First-principles data

crystal & symmetry & case & functional & result & observed \\
\hline
Ba2BiVO6 & P4/mmm & - & PBE & mass density 6.869 g/cm^3; mean NN distance 2.179 Å; lattice parameter a 4.272 Å; length of lattice vector c 8.354 Å; avg. NN distance at the Bi site (6 neighbors) 2.215 Å & - \\
Co3Ni3GeSi2 & Pm & - & PBEsol & mass density 7.942 g/cm^3; mean NN distance 2.273 Å; lattice parameter a 5.851 Å; b-axis lattice constant 3.348 Å; length of lattice vector c 5.912 Å; angle between the a and c axes of the conventional cell 119.6 ° & - \\
ordered In0.4Ga0.6P & R3m & - & r2SCAN & mass density 4.399 g/cm^3; mean NN distance 2.405 Å; lattice parameter a 3.980 Å; length of lattice vector c 48.99 Å; avg. NN distance at the P site (4 neighbors) 2.443 Å & - \\
MoTiS2Se2 & P3m1 & - & PBE+D3(BJ) & mass density 5.329 g/cm^3; mean NN distance 2.451 Å; lattice parameter a 3.286 Å; length of lattice vector c 12.19 Å; avg. NN distance at the Ti site (6 neighbors) 2.472 Å & - \\
HfMoN2 & P-3m1 & - & PBE & mass density 11.38 g/cm^3; mean NN distance 2.231 Å; lattice parameter a 2.963 Å; length of lattice vector c 5.805 Å; avg. NN distance at the Hf site (6 neighbors) 2.268 Å & - \\
YAl4N5 & R-3m & - & PBEsol & mass density 4.686 g/cm^3; mean NN distance 2.090 Å; lattice parameter a 2.990 Å; length of lattice vector c 36.64 Å; avg. NN distance at the Al site (6 neighbors) 2.074 Å & - \\
211 MAX phase Nb2AlC & - & - & PBEsol & mass density 6.520 g/cm^3; mean NN distance 2.340 Å; lattice parameter a 3.090 Å; length of lattice vector c 13.85 Å; avg. NN distance at the Al site (12 neighbors) 2.972 Å & density 6.34 g/cm³ (polycrystal), a = 3.1, c = 13.8 Å (MAX phase) \\
HfZrSi2O8 & Pmm2 & - & PBEsol & mass density 5.617 g/cm^3; mean NN distance 1.860 Å; lattice parameter a 3.628 Å; b-axis lattice constant 5.968 Å; length of lattice vector c 6.198 Å; avg. NN distance at the Si site (4 neighbors) 1.808 Å & - \\
VW2MoSe8 & P3m1 & - & PBE+D3(BJ) & mass density 8.062 g/cm^3; mean NN distance 2.519 Å; lattice parameter a 3.283 Å; length of lattice vector c 25.30 Å; avg. NN distance at the V site (6 neighbors) 2.478 Å & - \\
ordered SnS0.5Te0.5 & P4/mmm & - & PBE & mass density 5.628 g/cm^3; mean NN distance 3.081 Å; lattice parameter a 4.357 Å; length of lattice vector c 6.172 Å; avg. NN distance at the Sn site (6 neighbors) 3.083 Å & - \\
GeSc2Se2Te2 & P1 & - & PBEsol & mass density 5.391 g/cm^3; mean NN distance 2.703 Å; lattice parameter a 6.779 Å; b-axis lattice constant 6.857 Å; length of lattice vector c 8.035 Å & - \\
nickel monoboride & Pm-3m & - & PBE & mass density 7.241 g/cm^3; mean NN distance 2.179 Å; lattice parameter a 2.517 Å; avg. NN distance at the B site (8 neighbors) 2.179 Å & NiB (orthorhombic, Cmcm): density 7.17 g/cm³ (theoretical density from lattice) \\
Cu2TlS2 & I4/mmm & - & PBEsol & mass density 7.221 g/cm^3; mean NN distance 2.505 Å; lattice parameter a 3.695 Å; length of lattice vector c 13.32 Å; avg. NN distance at the Cu site (4 neighbors) 2.319 Å & a = 3.777, c = 13.379 Å (diffraction) \\
AgCuAl2 & P-3m1 & - & PBEsol & mass density 5.638 g/cm^3; mean NN distance 2.514 Å; lattice parameter a 3.803 Å; length of lattice vector c 5.299 Å; avg. NN distance at the Ag site (8 neighbors) 2.666 Å & - \\
ZrNbF6 & Fm-3m & -3% biaxial strain in the (001) plane & PBEsol & mass density 3.744 g/cm^3; mean NN distance 2.014 Å; smallest first-neighbour distance of zirconium 2.000 Å; maximum distance from Zr to its first-shell neighbors 2.068 Å; relative change in the (001) interplanar spacing 0.487 % & - \\
PbSiP2 & P3m1 & - & PBE+D3(BJ) & mass density 4.861 g/cm^3; mean NN distance 2.350 Å; lattice parameter a 3.724 Å; length of lattice vector c 8.453 Å; mean first-shell distance ⟨R⟩ for the P site 2.311 Å & - \\
Li3Fe3PdO8 & R-3m & - & r2SCAN & mass density 4.777 g/cm^3; mean NN distance 2.044 Å; lattice parameter a 5.928 Å; length of lattice vector c 14.49 Å; avg. NN distance at the Pd site (6 neighbors) 2.001 Å & - \\
Ti3Nb & I4/mmm & - & PBE & mass density 5.603 g/cm^3; mean NN distance 2.816 Å; lattice parameter a 3.982 Å; length of lattice vector c 8.843 Å; minimum nearest-neighbour distance for Nb 2.816 Å & - \\
TaVCN & R3m & - & PBEsol & mass density 10.92 g/cm^3; mean NN distance 2.098 Å; lattice parameter a 3.036 Å; length of lattice vector c 14.74 Å; avg. NN distance at the V site (6 neighbors) 2.117 Å & - \\
cobalt blue (CoAl2O4) & - & -3.6% uniaxial deformation along [110] & LDA & mass density 4.644 g/cm^3; mean NN distance 1.888 Å; smallest first-neighbour distance of oxygen 1.873 Å; maximum distance from O to its first-shell neighbors 1.917 Å; average Poisson strain 1.074 % & unstrained CoAl2O4 (Fd-3m): density 4370 kg/m³ (291 K) \\
Zn3S2Se & P3m1 & P3m1 ordered phase, 17% dissimilar pairs & r2SCAN & mass density 4.557 g/cm^3; mean NN distance 2.358 Å; lattice parameter a 3.869 Å; length of lattice vector c 19.07 Å & - \\
Au2Cu & P63/mmc & - & PBEsol & mass density 16.52 g/cm^3; mean NN distance 2.607 Å; lattice parameter a 4.438 Å; length of lattice vector c 5.391 Å; avg. NN distance at the Cu site (11 neighbors) 2.768 Å & - \\
Ti2CO6 & C222 & - & PBE & mass density 2.438 g/cm^3; mean NN distance 1.579 Å; lattice parameter a 5.482 Å; b-axis lattice constant 8.751 Å; length of lattice vector c 5.785 Å; avg. NN distance at the C site (4 neighbors) 1.388 Å & - \\
Cs2Fe3ZrF12 & R-3m & - & PBE & mass density 3.836 g/cm^3; mean NN distance 2.147 Å; lattice parameter a 7.501 Å; length of lattice vector c 20.06 Å; avg. NN distance at the Fe site (4 neighbors) 2.038 Å & - \\
PtAg3 & Pnnm & - & PBE & mass density 12.61 g/cm^3; mean NN distance 2.857 Å; lattice parameter a 5.023 Å; b-axis lattice constant 9.523 Å; length of lattice vector c 2.857 Å; avg. NN distance at the Pt site (12 neighbors) 2.887 Å & - \\
TlSe-type InTlTe2 & I4/mcm & - & PBEsol & mass density 7.574 g/cm^3; mean NN distance 3.008 Å; lattice parameter a 8.404 Å; length of lattice vector c 7.132 Å; avg. NN distance at the In site (4 neighbors) 2.827 Å & a = 8.494 Å \\
Ru3NiSi8 & R-3m & - & PBEsol & mass density 5.665 g/cm^3; mean NN distance 2.391 Å; lattice parameter a 3.823 Å; length of lattice vector c 40.76 Å; avg. NN distance at the Ru site (8 neighbors) 2.442 Å & - \\
TiTaNbSi6 & P2 & - & r2SCAN & mass density 6.315 g/cm^3; mean NN distance 2.561 Å; lattice parameter a 4.752 Å; b-axis lattice constant 6.567 Å; length of lattice vector c 4.765 Å; angle between the a and c axes of the conventional cell 119.9 ° & - \\
Ba4As3 & I-43d & -4.5% uniaxial deformation along [001] & PBEsol & mass density 5.542 g/cm^3; mean NN distance 3.191 Å; smallest first-neighbour distance of barium 3.169 Å; maximum distance from Ba to its first-shell neighbors 3.828 Å; average Poisson strain 1.116 % & - \\
CSi3 & P3m1 & - & PBEsol & mass density 2.756 g/cm^3; mean NN distance 2.020 Å; lattice parameter a 3.369 Å; length of lattice vector c 5.900 Å; avg. NN distance at the C site (4 neighbors) 1.991 Å & - \\
TaNbC2 & Fd-3m & - & LDA & mass density 11.40 g/cm^3; mean NN distance 2.210 Å; lattice parameter a 8.855 Å & - \\
Pb2RuNbO6 & P4/mcc & - & PBE & mass density 8.941 g/cm^3; mean NN distance 2.142 Å; lattice parameter a 5.675 Å; length of lattice vector c 8.125 Å & - \\